DFT results

| formula | symmetry | case | method | calculated E_g [eV] | lab value |
|---|---|---|---|---|---|
| cubic tin(IV) oxide | Pa-3 | +1% uniaxial strain along [111], other dimensions held | DD-RSH-CAM | 3.60 | SnO2 (phase not stated): band gap = 3.5 eV (approximate value, undoped n-type) |
| In3GaP4 | P-4m2 | - | evGW@r²SCAN | 1.69 | In0.75Ga0.25P (P63mc): band gap = 1.6 eV (nanostructure, 10 K, photoluminescence assigned to band-to-band emission) |
| ordered Mg0.5Zn0.5Te | P-4m2 | - | DFT (LDA) | 1.74 | - |
| Pt2ZrO6 | P-31m | - | hybrid DFT (HSE06) | 3.12 | - |
| Sc2YAlN4 | P3m1 | - | hybrid DFT (HSE06) | 2.83 | - |
| alpha-quartz germanium(IV) oxide | - | +4.5% shear strain between [1-100] and [11-20] | hybrid DFT (HSE06) | 5.42 | unstrained GeO2 (hexagonal, quartz type, P3121): band gap = 6.6 eV |
| TiSnF6 | Fm-3m | on the lattice of SnHfF6 | DSH | 7.48 | - |
| ordered Ta0.5Nb0.5P | Pmm2 | +1.5% biaxial strain in the (010) plane | r²SCAN+rVV10+SOC | 0.00 | - |
| ordered Ge0.5Si2.5N4 | F-43m | - | hybrid DFT (HSE06) | 4.86 | - |
| Ca3ZnO4 | Pm | - | hybrid DFT (HSE06) | 3.44 | - |
| GaAl3PAs3 | R3m | - | evGW0@PBEsol | 2.02 | - |
| antiperovskite Ca3NBi | Pm-3m | - | DFT (r2SCAN) | 0.74 | - |
| AlSiTe3 | C2/m | - | DFT (LDA) | 1.04 | - |
| Zn3CaSe4 | P-43m | - | hybrid DFT (HSE06) | 2.38 | - |
| 3R-NbS2 | R3m | - | optB88-vdW | 0.00 | NbS2 (P63/mmc): band gap = 0 eV (a metal, no gap) |
| Pt2WMg | P4/mmm | - | HISS | 0.00 | - |
| CuAg2Mg | I4/mmm | +2.4% biaxial strain in the (110) plane | r²SCAN+SOC | 0.00 | - |
| NiSe | R-3m | on the lattice of NiTe | HSEsol | 0.00 | - |
| SrTiIrGa | F-43m | - | DFT-PBEsol | 0.39 | - |
| zinc tantalate | Imm2 | - | DD-PBE0 | 4.74 | ZnTa2O6 (Pbcn): band gap = 4.36 eV |
| NaLiTiF6 | P312 | - | DD-r²SCANH | 10.43 | - |
| Cu2MgSiSe2Te2 | C2 | - | DFT-PBEsol | 0.76 | - |
| Al2LaYO6 | R-3 | - | DFT (r2SCAN) | 4.60 | - |
| ScC2 | P6/mmm | - | AM05 | 0.00 | - |